First-principles data

SevenNet-l3i5 (machine-learned potential) predicts that tetragonal Sc4La in I4/mmm (-1.2% uniaxial strain along [001]) (remark: without LO-TO splitting) has a highest optical phonon frequency at Γ of 180 1/cm.
HSE06 predicts that tetragonal Al2VTa in P4/mmm (remark: without LO-TO splitting) has a highest optical phonon frequency at Γ of 331 1/cm.
PBEsol gives AsTeS in C2/m (remark: without LO-TO splitting) a highest optical phonon frequency at Γ of 386 1/cm.
PBEsol predicts that NiAs-type AlAs in P63/mmc (-1.2% biaxial strain in the (0001) plane) (remark: without LO-TO splitting) has a highest optical phonon frequency at Γ of 364 1/cm. Experiment gives unstrained AlAs (zinc blende, F-43m) a highest zone-centre phonon of 363 cm⁻¹ (Raman).
SevenNet-l3i5 (machine-learned potential) predicts that monoclinic CoMnP4 in P2/m (remark: without LO-TO splitting) has a highest optical phonon frequency at Γ of 398 1/cm.
PBEsol predicts that CsRb2KS2 in P-4m2 (+1.2% uniaxial strain along [100]) (remark: without LO-TO splitting) has a highest optical phonon frequency at Γ of 178 1/cm.
PET-MAD-S 1.6 (machine-learned potential) predicts that In3GaP3As in Cm (+2.4% biaxial strain in the (001) plane, other dimensions held) (remark: without LO-TO splitting) has a highest optical phonon frequency at Γ of 321 1/cm.
PET-MAD-S 1.6 (machine-learned potential) predicts that Ta3In in P4/mmm (remark: without LO-TO splitting) has a highest optical phonon frequency at Γ of 167 1/cm.
PET-OMat-S (machine-learned potential) gives orthorhombic Sn4Fe2RuIrSr2 in C222 (on the lattice of Sr2IrRuFe2Ge4) (remark: without LO-TO splitting) a highest optical phonon frequency at Γ of 309 1/cm.
PET-OMat-S (machine-learned potential) predicts that rhombohedral Bi in R-3m (+1.5% uniaxial strain along [1-100]) (remark: without LO-TO splitting) has a highest optical phonon frequency at Γ of 95 1/cm. Measurements on unstrained Bi (rhombohedral, R-3m) find a highest zone-centre phonon of 90 cm⁻¹ (single crystal, 300 K, Raman scattering).
PBEsol predicts that tetragonal Co5Rh in P4/mmm (remark: without LO-TO splitting) has a highest optical phonon frequency at Γ of 269 1/cm.
r2SCAN predicts that rhombohedral ZnGaScO4 in R3m (+0.75% biaxial strain in the (0001) plane) (remark: without LO-TO splitting) has a highest optical phonon frequency at Γ of 665 1/cm.
WC gives rhombohedral LiN3 in R-3m (remark: without LO-TO splitting) a highest optical phonon frequency at Γ of 2161 1/cm. Experimentally, LiN3 (C2/m) has a highest zone-centre phonon of 2092 cm⁻¹ (infrared-active asymmetric azide stretch).
HSE06+D3 predicts that hexagonal ZrS2 in P63mc (+3% uniaxial strain along [11-20]) (remark: without LO-TO splitting) has a highest optical phonon frequency at Γ of 352 1/cm. Experiment gives unstrained ZrS2 (1T trigonal, P-3m1) a highest zone-centre phonon of 334 cm⁻¹ (300 K, micro-Raman spectroscopy).
MACE-MPA-0 (machine-learned potential) predicts that cubic PtGeSi in F-43m (remark: without LO-TO splitting) has a highest optical phonon frequency at Γ of 237 1/cm.
r2SCAN gives monoclinic Sr9Te2Se in C2/m (remark: without LO-TO splitting) a highest optical phonon frequency at Γ of 126 1/cm.
PET-MAD-S 1.6 (machine-learned potential) gives Ca2CuO3 in Immm (+1.5% uniaxial strain along [001], other dimensions held) (remark: without LO-TO splitting) a highest optical phonon frequency at Γ of 651 1/cm. Experimentally, unstrained Ca2CuO3 (Immm) has a highest zone-centre phonon of 670 cm⁻¹ (powder, FTIR transmission).
HSE06 predicts that orthorhombic Pb3STe2 in Imm2 (on the lattice of Hg3STe2) (remark: doubtful: the cells may differ in a second way, such as a distortion that only some of them made, so their differences needn't come from the stated change; without LO-TO splitting) has a highest optical phonon frequency at Γ of 239 1/cm.
PET-MAD-S 1.6 (machine-learned potential) predicts that Y2AsTe in R-3m (on the lattice of Sc2AsTe) (remark: without LO-TO splitting) has a highest optical phonon frequency at Γ of 259 1/cm.
PBEsol predicts that cubic PtHfSi in F-43m (at 2.5 GPa) (remark: without LO-TO splitting) has a highest optical phonon frequency at Γ of 271 1/cm.
PBEsol predicts that ferroelectric LiTaO3 in R3c (at 10 GPa) (remark: without LO-TO splitting) has a highest optical phonon frequency at Γ of 932 1/cm.
PET-OMat-S (machine-learned potential) gives tetragonal B2PAs in P-4m2 (+1.5% biaxial strain in the (100) plane, other dimensions held) (remark: without LO-TO splitting) a highest optical phonon frequency at Γ of 726 1/cm.
PBEsol gives tetragonal Au3Sc2Y in P4/mmm (remark: without LO-TO splitting) a highest optical phonon frequency at Γ of 232 1/cm.
Stillinger-Weber (force field) gives Cd4STe3 in R3m (remark: without LO-TO splitting) a highest optical phonon frequency at Γ of 333 1/cm.